Crystal & Symmetry & System & Functional & Result & measured \\
\hline
B3 ZnO & - & - & PBE+D3(BJ) & volume per atom 12.1 A^3/atom & ZnO (P63mc): volume 11.90 Å³/atom (293 K, diffraction) \\
BN & Fmm2, No. 42 & uniaxially strained by +2.4% along [100] & LDA & average electron effective mass 0.47 m_0 & - \\
HgSbSe2 & P3m1 & - & r2SCAN & theoretical VBM–CBM gap 0.00 eV & - \\
rhombohedral MoB$_{2}$ & - & - & PBEsol & ρ$_{0λ}$ along c 6.622 10⁻¹⁶ Ω m² & - \\